We ran PBE+D3(BJ) on 1T-NbTe2 (space group No. 164) (under biaxial strain of -1.5% in the (0001) plane) and found that its near-Fermi-level density of states (DOS, window half-width ≈ 0.2 eV) is 0.669 states/eV per atom, its average band velocity magnitude at E_F is 4.611 10⁵ m/s, its ΔE vs. the undeformed cell is 4.559 meV/atom and its mean biaxial stress (tension positive) is -1.985 GPa.
We ran GGA-PBE on LaPd2Sb2 (space group P4/nmm) (+3.38% shear strain between [110] and [001]) (remark: doubtful: the cells may differ in a second way, such as a distortion that only some of them made, so their differences needn't come from the stated change) and found that its near-Fermi-level density of states (DOS, window half-width ≈ 0.2 eV) is 0.411 states/eV per atom, its ΔE vs. the undeformed cell is 1.330 meV/atom and its shear stress σ_s is 0.810 GPa.
We ran LAK on FeNiSbBr (space group No. 156) (remark: doubtful) and found that its near-Fermi-level density of states (DOS, window half-width ≈ 0.2 eV) is 0.969 states/eV per atom, its average band velocity magnitude at E_F is 1.669 10⁵ m/s, its spin polarization near E_F is -56.38 % and its maximum local spin moment is 3.044 Bohr magnetons.
When a sheet of GeSb2S4 (on the lattice of GeSb2Se4) is calculated with rev-vdW-DF2 (remark: doubtful), the near-Fermi-level density of states (DOS, window half-width ≈ 0.2 eV) is 0.136 states/eV per atom.
We ran revTPSS on B1 HfN and found that its near-Fermi-level density of states (DOS, window half-width ≈ 0.2 eV) is 0.303 states/eV per atom, its average band velocity magnitude at E_F is 10.91 10⁵ m/s, its Hill shear modulus is 163.8 GPa, its Young's modulus E in the Hill approximation is 412.4 GPa, its elastic stiffness constant C11 is 642.3 GPa and its elastic stiffness constant C12 is 105.7 GPa. When it is measured, the shear modulus is 174 GPa (rock salt), the Young's modulus is 464 GPa (NaCl type), the C11 is 679 GPa (295 K, neutron scattering) and the C12 is 119 GPa (295 K, neutron scattering).
We ran GGA-PBE on TiNbRu4 (space group No. 216) (using the TiNbCo4 cell parameters) and found that its near-Fermi-level density of states (DOS, window half-width ≈ 0.2 eV) is 0.784 states/eV per atom.
We ran GGA-PBE on SrAu2ZrSe4 (space group No. 44) and found that its near-Fermi-level density of states (DOS, window half-width ≈ 0.2 eV) is 0.143 states/eV per atom.
We ran optB86b-vdW on face-centered cubic La (remark: doubtful) and found that its near-Fermi-level density of states (DOS, window half-width ≈ 0.2 eV) is 1.912 states/eV per atom.